Simulation summary

Within HSE06, triclinic PS2Se2Tl (P1, #1) is found to have an average volume per atom of 28 Å3/atom. hexagonal CaKSb (P6_3/mmc, #194) was studied in PBEsol, where its lowest Γ-point phonon frequency excluding acoustic modes (imaginary reported as negative) equals 79.72 cm-1. Within r2SCAN, scheelite CaO4W (remark: without LO-TO splitting) is found to have a highest Γ-point phonon frequency of 925 cm-1. Measurements on it find a highest zone-centre phonon of 912 cm⁻¹ (scheelite, quoted from earlier observation). Within r2SCAN, tetragonal InPd3Pt4 (I4/mmm, #139) is found to have a lowest Γ-point phonon frequency excluding acoustic modes (imaginary reported as negative) of 69.51 cm-1. monoclinic Mo3SSe4Te (Cm, #8) was studied in rVV10, where its average volume per atom equals 22 Å3/atom. Within r2SCAN+rVV10, tetragonal AsPt5Zr (P4/mmm, #123) is found to have a near-Fermi-level density of states (DOS, window half-width ≈ 0.2 eV) of 0.357 states/eV per atom. monoclinic In2N5Sc2Y (Cm, #8) ((001)-plane biaxial strain: +4.5%) was studied in PBEsol, where its average volume per atom equals 13 Å3/atom. Within LDA, KSnFI2 (P21/m) (-3% biaxial strain in the (001) plane) is found to have a ΔE vs. the undeformed cell of 6.179 meV per atom and a direction-averaged in-plane stress σ_ip (positive for tension) of -1.201 GPa. Within PBEsol, orthorhombic Al2Ni3Y (Cmmm, #65) is found to have an intrinsic resistivity at 300 K of 16 μΩ cm. trigonal Mg5P4Sr (P-3m1, #164) was studied in PBEsol, where its ΔE_f equals -0.8 eV per atom. orthorhombic CaFe4Ge4Sr (Cmmm, #65) was studied in r2SCAN+rVV10, where its near-Fermi-level density of states (DOS, window half-width ≈ 0.2 eV) equals 0.444 states/eV per atom, its degree of spin polarisation around E_F equals 4.70 % and its maximum local spin moment equals 2.796 μB. In2Ga2N3As (Cm) was studied in r2SCAN, where its lattice parameter a equals 13.41 Å, its b-axis length equals 3.435 Å, its c lattice constant equals 6.243 Å, its volumetric mass density equals 6.303 g/cm^3, its average nearest-neighbour interatomic distance equals 2.086 Å and its angle β between the conventional lattice vectors a and c equals 117.1 deg. tetragonal CaPbRh2Tl (I4mm, #107) (pressurized to 5 GPa) was studied in r2SCAN+rVV10+SOC, where its theoretical band-gap energy equals 0.0 eV. Within vdW-DF2, tetragonal CuNScY2 (P4/mmm, #123) is found to have an average volume per atom of 21 Å3/atom. monoclinic Se4Sn2TaTe2 (C2/m, #12) ((001)-plane biaxial strain: -1%) was studied in r2SCAN+D3(BJ), where its lowest Γ-point phonon frequency excluding acoustic modes (imaginary reported as negative) equals -41.01 cm-1. Ag7Pt (Fm-3m) was studied in r2SCAN, where its average volume per atom equals 17 Å3/atom. Within HSE06, CrMo3Ru2 (R-3m) is found to have an average volume per atom of 14 Å3/atom. triclinic CuO6Sc3 (P-1, #2) ((010)-plane biaxial strain: +3%, cell clamped out of plane) was studied in HSE06, where its theoretical lowest direct band-gap energy E_dir equals 2.260 eV. tetragonal Fe4Ga2TaV (I4/mmm, #139) was studied in LDA (remark: doubtful: it includes the strain energy of another functional's geometry), where its ΔE_f equals -0.3 eV per atom. VSn2Se6 (R-3) was studied in HSE06+D3(BJ) (remark: not the ground state; doubtful), where its near-Fermi-level density of states (DOS, window half-width ≈ 0.2 eV) equals 0.308 states/eV per atom. rhombohedral C2Ge2Hf5Sn (R3m, #160) was studied in PBEsol (remark: without LO-TO splitting), where its highest Γ-point phonon frequency equals 715 cm-1. cubic CdPdRhZn (F-43m, #216) was studied in r2SCAN, where its lowest Γ-point phonon frequency excluding acoustic modes (imaginary reported as negative) equals 149.7 cm-1. Within r2SCAN, cubic Co2SnZn (Fm-3m, #225) is found to have a ΔE_f of 0.1 eV per atom. tetragonal LaRu2ScSn2 (P4mm, #99) was studied in optB88-vdW, where its near-Fermi-level density of states (DOS, window half-width ≈ 0.2 eV) equals 0.608 states/eV per atom.